{"compound": "sulvanite Cu3VS4", "system": "(100) surface plane", "method": "r2SCAN meta-GGA", "surface formation energy [J m⁻²]": 0.6}
{"compound": "tetragonal SmMg2Si2", "space_group": "P4/mmm, tetragonal", "method": "r2SCAN meta-GGA", "mean atomic volume [Å^3/atom]": 21}
{"compound": "Ba2Pd9Sb3", "space_group": "C2/c", "system": "interstitial C", "method": "r2SCAN meta-GGA", "binding energy of an extra carbon atom to the host lattice [eV]": -2.21, "relaxation volume Ω_rel of an interstitial carbon atom [Å3]": 7.0, "change in the cell's net magnetic moment due to a single carbon interstitial [Bohr magnetons]": 0.00}
{"compound": "tetragonal CrAl3", "space_group": "I4/mmm, tetragonal", "system": "N interstitial (N_i)", "method": "r2SCAN meta-GGA", "binding energy of an extra nitrogen atom to the host lattice [eV]": -0.20, "relaxation volume Ω_rel of an interstitial nitrogen atom [Å3]": 6.1, "change in the cell's net magnetic moment due to a single nitrogen interstitial [Bohr magnetons]": 0.69}
{"compound": "monoclinic NaCr3O8", "space_group": "C2/m, monoclinic", "system": "(001) surface plane", "method": "the study of adsorption in HSE06+D4 (starting from r2SCAN's structures)", "HSE06-D4 adsorption energy of OH [eV]": 2.49}
{"compound": "monoclinic InTe2Se", "space_group": "P21/m, monoclinic", "method": "r2SCAN+rVV10", "mean atomic volume [Å^3/atom]": 30}
{"compound": "Lu2Sn2O7", "space_group": "Fd-3m", "method": "r2SCANh", "enthalpy of formation [eV atom⁻¹]": -2.8}
{"compound": "tetragonal KCaP", "space_group": "P4/nmm, tetragonal", "system": "(001) surface plane", "method": "r2SCAN meta-GGA", "surface formation energy [J m⁻²]": 0.3}
{"compound": "monoclinic Sn5S6", "space_group": "C2/m, monoclinic", "method": "r2SCAN+rVV10", "mean atomic volume [Å^3/atom]": 24}
{"compound": "ScSbS3", "space_group": "C2/m", "method": "optB86b-vdW", "net magnetic moment μ [μ_B/atom]": 0.0}
{"compound": "B2 ZrCo", "space_group": "Pm-3m", "method": "r2SCAN meta-GGA", "elongation of the Wulff shape": 1, "flatness of the equilibrium crystal shape": 1, "percentage area of the main crystallographic form in the equilibrium habit [%]": 61, "average surface energy of the equilibrium crystal shape [J m⁻²]": 2.086, "formation energy of a 5 nm nanoparticle [eV atom⁻¹]": -0.048, "particle sphericity from the Wulff construction": 0.96}
{"compound": "rhombohedral Mg2TeSe", "space_group": "R3m, rhombohedral", "system": "As dopant on a Te site (As_Te)", "method": "r2SCAN+rVV10, against HSE06's band edges", "donor ionisation energy (E_C − E_D) [eV]": 2.44, "acceptor ionization energy ΔE_A from the valence band edge [eV]": 0.90, "trap depth of the deepest defect level, relative to the nearest band edge [eV]": 0.90}
{"compound": "tetragonal CaHg2Bi", "space_group": "I4/mmm, tetragonal", "method": "r2SCAN+rVV10", "net magnetic moment μ [μ_B/atom]": 0.0}
{"compound": "Ruddlesden-Popper Sr2TiO4", "space_group": "I4/mmm, tetragonal", "system": "Ga dopant on a Ti site (Ga_Ti)", "method": "the study of a defect (r2SCAN, against HSE06's band edges, with one trapped carrier's self-interaction removed)", "E_f(defect) at E_F = (E_V + E_C)/2 for the most favorable chemical potentials [eV]": -0.13, "ΔH_f of the defect at E_F = E_VBM + E_g/2 on its energetically preferred site, in its most favorable growth limit [eV]": -0.13}
{"compound": "orthorhombic BaZnO2", "space_group": "Cmcm, orthorhombic", "method": "r2SCAN+U, scaled to measurement", "r²SCAN+U emission energy E_em of Mn²⁺ [eV]": 2.24}
{"compound": "hexagonal Ti12Ga4BC8", "space_group": "P-6m2, hexagonal", "system": "spin-restricted", "method": "r2SCAN meta-GGA", "volumetric mass density [g/cc]": 5.27, "cohesive energy of the solid [eV atom⁻¹]": 6.22, "DOS(E_F) [per eV per atom]": 0.284}
{"compound": "Hf4CuGe4", "space_group": "C2/m", "method": "r2SCAN meta-GGA", "net magnetic moment μ [μ_B/atom]": 0.0}
{"compound": "orthorhombic Nd3BiTe2", "space_group": "Cmmm, orthorhombic", "method": "RPBE", "ΔE_H (RPBE) [eV]": 0.17, "ΔE_OH* (RPBE) [eV]": -1.19, "H adsorption energy minus OH adsorption energy (RPBE) [eV]": 1.36}
{"compound": "orthorhombic K2MnSe2", "space_group": "Ibam, orthorhombic", "method": "r2SCAN meta-GGA", "net magnetic moment μ [μ_B/atom]": 0.0}
{"compound": "BaAu2Bi4", "space_group": "P42/mnm", "method": "r2SCAN+rVV10", "mean atomic volume [Å^3/atom]": 29}
{"compound": "hexagonal K3Bi", "space_group": "P63/mmc, hexagonal", "system": "(0001) surface plane", "method": "r2SCAN+rVV10", "IP [eV]": 2.5}
{"compound": "trigonal Al4V2O9", "space_group": "P-3c1, trigonal", "method": "r2SCAN+U", "calculated E_g [eV]": 1.1}
{"compound": "orthorhombic Mo2IrB2", "space_group": "Pnnm, orthorhombic", "method": "revTPSS", "mean atomic volume [Å^3/atom]": 11, "measured": "volume 11.20 Å³/atom (diffraction)"}
{"compound": "triclinic Co5Te4O11Cl4", "space_group": "P-1, triclinic", "method": "r2SCAN+U+rVV10", "remark": "the magnetic order is undecided", "largest atomic magnetic moment [Bohr magnetons]": 2.59, "magnetic polarization J [T]": 0.09, "energy advantage of parallel spin alignment over the best alternative arrangement [meV per magnetic atom]": -11}